We ran DFT-PBE on Zn replacing Si (Zn_Si) (next to 2 Ge and 6 Ni) in Ni4Si3Ge (space group Pm) (8.33% Zn doping) and found that its density of states within about 0.4 eV of the Fermi energy is 0.276 states/eV per atom. When the (10-10) NiAs-type SnCu surface (14.2 Å slab) is calculated with PBE+D3(BJ), the WF is 4.2 eV. As measured, Mo2S3Se (alloy, P63/mmc) has an optical gap of 1.79 eV (1 layer, photoluminescence). We ran optB88-vdW on an atomically thin sheet of Mo2S3Se (space group P2_1/m) (1 ML) and found that its computed bandgap energy is 1.7 eV. When the (100) Mg2ZnO3 surface (space group C2/m) (19.2 Å slab) is calculated with PBE+D3(BJ) (remark: doubtful: it includes the strain energy of another functional's geometry), the E_surf is 1.3 J m⁻².